Computed values

compound & symmetry & case & observed & theory & remark & formation energy [eV] \\
\hline
MgH$_4$ZnO$_4$ & - & neutral hydrogen vacancy defect (VH) (site 1 of 2) in a sheet, 20-atom cell, from the pure elements & - & LDA & doubtful: it includes the strain energy of another functional's geometry & 3.16 \\
zinc-blende InAs & F-43m & neutral As-on-In antisite, 32-atom cell, In-rich & - & WC & doubtful: it includes the strain energy of another functional's geometry & 2.11 \\
Hf$_2$ZrTiO$_8$ & I$\bar{4}$ & neutral hafnium antisite on the titanium site (HfTi), 48-atom cell, from the pure elements & - & rSCAN & doubtful: it includes the strain energy of another functional's geometry & -1.34 \\
HfTaSi & Pnma & neutral tantalum antisite on the hafnium site (TaHf), 24-atom cell, from the pure elements & - & SevenNet-0 (machine-learned potential) & - & 0.50 \\
M'-YTaO4 & P2/c & neutral Y vacancy, 24-atom cell, from the pure elements & - & GGA-PBEsol & - & 14.88 \\
Pd & Fm$\bar{3}$m & neutral single vacancy (VPd), 27-atom cell, from the pure elements & Pd (Fm-3m): vacancy formation energy = 1.85 eV (by positron annihilation) & PET-OMat-S (machine-learned potential) & - & 1.15 \\
Cu$_2$InGaTe$_4$ & I$\bar{4}$ & neutral indium vacancy defect (VIn), 32-atom cell, from the pure elements & - & PET-OMAD-S (machine-learned potential) & - & 1.68 \\
RuPtGeSi & P2$_1$ & neutral silicon vacancy defect (VSi), 32-atom cell, from the pure elements & - & PET-MAD-S 1.6 (machine-learned potential) & - & 1.18 \\
zinc-blende InN & - & neutral copper interstitial (Cu$_{i}$), 32-atom cell, N-rich & - & GGA-PBE & doubtful: it includes the strain energy of another functional's geometry & 2.86 \\
CsCl-type TiRu & - & neutral titanium vacancy defect (VTi), 32-atom cell, Ru-rich & - & GGA-PBE & - & 2.33 \\
In & R$\bar{3}$m & neutral single vacancy (VIn), 27-atom cell, from the pure elements & In (I4/mmm): vacancy formation energy = 0.55 eV (by positron annihilation) & PET-OMat-S (machine-learned potential) & doubtful & 0.32 \\
marcasite-type FeSe$_2$ & Pnnm & neutral copper interstitial (Cu$_{i}$), 24-atom cell, Fe-rich & - & PET-OMat-S (machine-learned potential) & - & 2.02 \\
Al$_2$PSb & R3m & neutral aluminum vacancy defect (VAl) (next to 3 P and 1 Sb), 28-atom cell, from the pure elements & - & GGA-PBEsol & - & 2.97 \\
PdPtGe & P1 & neutral platinum vacancy defect (VPt) (site 2 of 3), 27-atom cell, from the pure elements & - & PET-OMat-S (machine-learned potential) & - & 0.52 \\
W$_2$SSe$_3$ & P3m1 & neutral selenium vacancy defect (VSe) (site 2 of 3), 24-atom cell, from the pure elements & - & r2SCAN+rVV10 & - & 3.13 \\
PtHg$_4$ & Im$\bar{3}$m & neutral hydrogen interstitial (H$_{i}$), 25-atom cell, Hg-rich & - & TPSS & doubtful: it includes the strain energy of another functional's geometry & 0.79 \\
thorite (ThSiO$_4$) & - & neutral oxygen vacancy defect (VO), 36-atom cell, from the pure elements & - & r2SCAN+D4 & - & 6.40 \\
AlIn3P4 & P-43m & neutral P-on-In antisite, 32-atom cell, from the pure elements & - & PBE+D3(BJ) & doubtful: it includes the strain energy of another functional's geometry & 2.32 \\
half-Heusler TiPtSn & F-43m & neutral Sn vacancy, 24-atom cell, from the pure elements & - & MS2 & doubtful: it includes the strain energy of another functional's geometry & 4.83 \\
HfVH4 & R-3m & neutral H vacancy (10-fold site), 24-atom cell, from the pure elements & - & LDA & doubtful: it includes the strain energy of another functional's geometry & 1.11 \\
InGa$_3$S$_4$ & P3m1 & neutral sulfur vacancy defect (VS) (site 2 of 4), 32-atom cell, from the pure elements & - & SevenNet-l3i5 (machine-learned potential) & doubtful: it includes the strain energy of another functional's geometry & 2.32 \\
MgZnO$_2$ & P3m1 & neutral fluorine interstitial (F$_{i}$), 36-atom cell, from the pure elements & - & SevenNet-0 (machine-learned potential) & - & -0.99 \\
Sc$_3$InN$_4$ & Pmmm & neutral nitrogen vacancy defect (VN) (site 1 of 3), 32-atom cell, from the pure elements & - & SCAN & doubtful: it includes the strain energy of another functional's geometry & 4.53 \\
SnGeSe$_4$ & P2/m & neutral germanium antisite on the tin site (GeSn), under +1.5% of biaxial strain in the (100) plane ({0001} on the underlying hexagonal axes), 24-atom cell, from the pure elements & - & PBE+D3(BJ) & - & 0.70 \\
Au$_2$Pb & Fd$\bar{3}$m & neutral lead vacancy defect (VPb), 24-atom cell, Pb-rich & - & GGA-PBE & doubtful & 0.67 \\
RuCuAl$_2$ & Cmmm & neutral aluminum antisite on the ruthenium site (AlRu) (next to 8 Al, 3 Cu and 3 Ru), 32-atom cell, from the pure elements & - & LAK & doubtful: it includes the strain energy of another functional's geometry & 2.18 \\
MgZn$_3$O$_4$ & P3m1 & neutral zinc vacancy defect (VZn) (site 1 of 3), 32-atom cell, from the pure elements & - & SevenNet-l3i5 (machine-learned potential) & - & 5.50 \\
Cd2InGa3O8 & R-3m & neutral In interstitial, 28-atom cell, from the pure elements & - & PBE+D3(BJ) & doubtful: it includes the strain energy of another functional's geometry & 4.75 \\
GeC & - & neutral carbon vacancy defect (VC) in a sheet, 32-atom cell, Ge-rich & - & GGA-PBE & doubtful & 3.47 \\
Mg$_2$Ga$_3$AlO$_8$ & Imm2 & neutral gallium vacancy defect (VGa) (6-fold site), 28-atom cell, from the pure elements & - & PET-OMat-S (machine-learned potential) & - & 8.45 \\
PtSe$_2$ & - & neutral selenium vacancy defect (VSe) in a sheet, 36-atom cell, Pt-rich & - & GGA-PBE & - & 1.30 \\
CoNiSi$_4$ & R$\bar{3}$m & neutral nickel self-interstitial (Ni$_{i}$), 24-atom cell, from the pure elements & - & GGA-PBEsol & - & 0.51 \\